Computed values

Q: What does DFT (PBEsol) give for SbVCl4I4 in Pmmm?
A: The average DOS within approximately ±0.2 eV of the Fermi level is 0.407 states/eV per atom, the near-EF spin polarization is 37.22 % and the largest single-site spin moment (m_max) is 1.256 Bohr magnetons.

Q: What does HSE06@PBE give for KO3Cl in Pnma (+4.5% shear strain between [001] and [100]) (remark: doubtful: the step to a band edge, which was taken from another method's bands, may not hold here)?
A: The computed band gap is 7.39 eV.
In the lab, unstrained KO3Cl (P21/m) shows a band gap of 8.0 eV (reflection and photoemission yield spectra).